At the PBEsol level, NaFeS2 (I-42d) shows a volume per atom of 21.8 Å^3/atom. Experiment gives NaFeS2 (I222) a volume of 22.84 Å³/atom (diffraction). According to PBE, LiPdGaF6 (P-31c) has a volume per atom of 12.0 Å^3/atom.